Benchmark for ErCuAl (P-62m)

Lattice constant c
- calculated, PBEsol: 3.961 Å
- measured: 4.002 Å (ZrNiAl type)
- measured: 4.003 Å (Fe2P type)

Net moment
- calculated, TASK: 1.048 μB/atom
- calculated, r²SCAN: 0.999 μB/atom
- calculated, PBEsol: 0.863 μB/atom
- calculated, LDA+U: 1.006 μB/atom
- calculated, HSE06: 1.028 μB/atom
- measured: 2.42 μB (saturation moment per atom, Fe2P type, printed per rare-earth atom)

Lattice constant a
- calculated, PBEsol: 6.937 Å
- measured: 6.976 Å (296 K, X-ray diffraction)
- measured: 6.974 Å (ZrNiAl type)